Calculated properties

compound & space group & system & functional & theoretical band gap [eV] & experiment \\
\hline
GeSi$_4$ & Cm & - & hybrid DFT (HSE06) & 1.18 & Si0.8Ge0.2 (alloy, amorphous): optical gap = 1.62 eV (film, hydrogenated (a-Si1-xGex:H), glow discharge) \\
RhPt & P4/mmm & (101) surface, 6.8 Å film & DFT-LDA & 0.00 & - \\
GeSi$_3$ & Cmcm & (110)-oriented surface, hydrogen-terminated film, 6.3 Å thick & DFT (PBEsol) & 1.29 & - \\
MgCd$_2$S$_3$ & Pmn2$_1$ & - & WC & 1.56 & - \\
Sn$_2$InSbSe$_5$ & Cm & - & rSCAN & 0.00 & - \\
beta-Si$_3$N$_4$ & P6$_3$/m & - & PBE0@PBE & 6.42 & Si3N4 (amorphous): band gap = 5.0 eV (298 K) \\
W$_2$S$_3$Se & Cm & atomically thin sheet, 1L nanosheet & DFT (PBEsol) & 1.87 & - \\
Ge & - & (111)-oriented surface, hydrogen-terminated film, 10.0 Å thick & DFT (PBE) & 0.33 & - \\
TaAg$_3$ & I4/mmm & - & rSCAN & 0.00 & - \\
tetragonal AgGaS$_2$ & - & (110)-oriented surface, film 8.2 angstroms in thickness & HSE06@PBE & 2.66 & bulk AgGaS2 (I-42d): band gap = 2.7 eV (77 K, photoluminescence excitation) \\
columbite-type SnO$_2$ & - & (100)-oriented surface, film 9.5 angstroms in thickness & HSE06@PBE & 2.75 & SnO2 (Pbcn): band gap = 3.79 eV (film, (100) face, optical transmittance) \\
ZrTiN$_2$I$_2$ & Pmm2 & atomically thin sheet, 1L nanosheet & PBE+D3(BJ) & 0.53 & - \\
HfSiC$_2$ & P3m1 & - & DFT-LDA & 1.15 & - \\
NaLiTaNbO6 & R3 & - & DFT (PBEsol) & 3.14 & - \\
Al3GaP3As & Cm & - & HSE06@PBE & 2.19 & - \\
CdZnTe$_2$ & P3m1 & (11$\bar{2}$0)-oriented surface, film 4.4 angstroms in thickness & DFT-LDA & 2.33 & - \\
Mg$_2$Cd$_6$S$_3$Se$_5$ & Cm & - & DFT-LDA & 1.02 & - \\
zinc-blende CdTe & F-43m & (110) surface, 7.0 Å film & hybrid DFT (HSE06) & 2.33 & bulk CdTe (F-43m): band gap = 1.44 eV \\
FeCo2Si & Fm-3m & (110) surface, 3.9 Å film & DFT (PBEsol) & 0.00 & - \\
CoNiCuAl$_3$ & Amm2 & - & vdW-DF-cx & 0.00 & - \\
Sn$_2$SSe$_3$ & Pm & - & PBE+D2 & 0.52 & - \\
NiAl3 & R-3m & (11-20) surface, 7.2 Å film & DFT (PBE) & 0.00 & bulk NiAl3 (Pnma): band gap = 0 eV (metallic, no gap) \\
Ga2AlAs3 & P3m1 & (11-20) surface, 6.1 Å film & DFT (PBE) & 0.36 & - \\
AlN & - & (110)-oriented slab, t ≈ 9 Å, outermost Al atoms replaced with Ga & PBE0@PBE & 2.19 & - \\
Nb2VCN2 & Amm2 & - & DFT (PBEsol) & 0.00 & - \\
TaNbO$_5$ & P2$_1$/m & (010)-oriented surface, film 7.7 angstroms in thickness & DFT-LDA & 2.25 & - \\
FePdSi$_4$ & R$\bar{3}$m & (11$\bar{2}$0)-oriented surface, film 7.5 angstroms in thickness & r²SCAN+rVV10 & 0.00 & - \\
ZrSnS4 & P2/m & sheet, 1 layer & optB88-vdW & 0.18 & - \\
Y$_4$In$_4$AlGaN$_{10}$ & P2/m & - & HSEsol & 2.44 & - \\
GeSiO4 & C2221 & - & DFT-LDA & 3.90 & - \\
CaHfSi$_2$ & Amm2 & (010)-oriented surface, film 4.0 angstroms in thickness & rVV10 & 0.00 & - \\
YInSiGeO7 & P1 & - & PBE0@PBE & 5.60 & - \\